When MoW (Cmmm) is calculated with PBE, the average volume per atom is 16 Å³/atom.
We ran PET-OMAD-S (machine-learned potential) on Bi3Ca5 (P63/mcm) and found that its average volume per atom is 31 Å³/atom.
When Hf3ZrN4 (Imm2) (-2% uniaxial strain along [010]) is calculated with PET-OMat-S (machine-learned potential), the average volume per atom is 12 Å³/atom.
We ran MACE-MPA-0 (machine-learned potential) on tantalum arsenide (TaAs) (P63/mmc) and found that its average volume per atom is 17 Å³/atom.
When Al4SeS3 (Pm) is calculated with SevenNet-l3i5 (machine-learned potential) (remark: doubtful: it relaxed to a cell whose proportions differ from the given one's by over 8%), the average volume per atom is 24 Å³/atom.
When TaPbS2 (P63/mmc) (-0.8% biaxial strain in the (0001) plane) is calculated with PET-MAD-S 1.6 (machine-learned potential), the average volume per atom is 22 Å³/atom.
When Ti2Zr3HfN6 (Cm) (-1% biaxial strain in the (001) plane) is calculated with PBEsol, the average volume per atom is 11 Å³/atom.
When zinc silicon nitride (ZnSiN2) (P3m1) (at 3 GPa) is calculated with SevenNet-0 (machine-learned potential), the average volume per atom is 11 Å³/atom.
We ran PBE on Ta2S5 (P2/m) and found that its average volume per atom is 25 Å³/atom.
We ran PBE+D3 on copper monoselenide (CuSe) (P4/nmm) (+0.8% biaxial strain in the (001) plane) and found that its average volume per atom is 18 Å³/atom. Experimentally, unstrained CuSe (P63/mmc) has a volume of 19.31 Å³/atom (diffraction).
When tetragonal SRO (I4/mcm) (at 5 GPa) is calculated with PET-OMat-S (machine-learned potential), the average volume per atom is 12 Å³/atom. In experiments on SrRuO3 (Pnma) at ambient pressure, the volume is 12.08 Å³/atom (diffraction).
We ran PET-OMAD-S+D3(BJ) (machine-learned potential) on zinc germanium nitride (ZnGeN2) (R3m) (+1% uniaxial strain along [0001]) and found that its average volume per atom is 11 Å³/atom. In experiments on unstrained ZnGeN2 (Pna21), the volume is 11.40 Å³/atom (diffraction).
We ran r2SCAN on Sc2InAl2N5 (R-3m) (+2% uniaxial strain along [0001]) and found that its average volume per atom is 11 Å³/atom.
We ran PET-OMAD-S (machine-learned potential) on SrFCl (F-43m) and found that its average volume per atom is 22 Å³/atom. In the lab, SrFCl (P4/nmm) shows a volume of 19.74 Å³/atom (diffraction).
When Ge2Si3C5 (P3m1) (+1.5% biaxial strain in the (0001) plane) is calculated with PBE, the average volume per atom is 11 Å³/atom.
We ran GFN1-xTB (tight binding) on SiC11 (P-6m2) and found that its average volume per atom is 10 Å³/atom.
We ran PBEsol on Cd4SnSeTe4 (R3m) and found that its average volume per atom is 27 Å³/atom.
When Nb2TiHfSi4 (Pm) (+0.75% biaxial strain in the (100) plane) is calculated with r2SCAN, the average volume per atom is 16 Å³/atom.
When high tridymite (silicon dioxide) (+2.4% uniaxial strain along [11-20]) is calculated with PET-OMAD-S (machine-learned potential), the average volume per atom is 17 Å³/atom. In experiments on unstrained SiO2 (P63/mmc), the volume is 15.23 Å³/atom (diffraction).
When CuIn2GeO6 (P-6m2) (-1.5% biaxial strain in the (11-20) plane) is calculated with LDA, the average volume per atom is 11 Å³/atom.
We ran r2SCAN on L10 GaTi (-2.4% uniaxial strain along [001]) and found that its average volume per atom is 15 Å³/atom.
When Ga2AuFe (P4/mmm) is calculated with SevenNet-l3i5 (machine-learned potential), the average volume per atom is 14 Å³/atom.
When Ni2V2Ta2C (I-4m2) is calculated with PBE, the average volume per atom is 13 Å³/atom.
When Co7W (Pmm2) is calculated with PBE, the average volume per atom is 11 Å³/atom.
We ran PBE on Li7TaO6 (R3) (+0.5% biaxial strain in the (0001) plane) and found that its average volume per atom is 9 Å³/atom.
When Re2Mo2SSe7 (P3m1) (at 2 GPa) is calculated with r2SCAN+D3(BJ), the average volume per atom is 19 Å³/atom.
We ran PBEsol on Ga2CS (R3m) (-2% uniaxial strain along [0001]) and found that its average volume per atom is 16 Å³/atom.
When KBaZrNbO6 (F-43m) (+1.6% biaxial strain in the (001) plane) is calculated with LDA, the average volume per atom is 14 Å³/atom.
We ran PBE on Y4PN3 (Pm-3m) and found that its average volume per atom is 17 Å³/atom.
We ran PBEsol on SiGe2N4 (P21/m) (+0.5% biaxial strain in the (001) plane) and found that its average volume per atom is 12 Å³/atom.
We ran PET-OMAD-S (machine-learned potential) on TaNb4N5 (R-3m) (at 3 GPa) and found that its average volume per atom is 10 Å³/atom.
When CdSiN2 (P3m1) (at 3 GPa) is calculated with PBE+D3(BJ), the average volume per atom is 12 Å³/atom.